Computed values

At the TM level, Fe in Fm-3m (remark: doubtful) shows a volume of 10.0 Å^3/atom. In experiments on it, the volume is 11.58 Å³/atom (diffraction). At the GGA-PBEsol level, BaPd2Al in Pmmn shows an incompressibility of 56 GPa.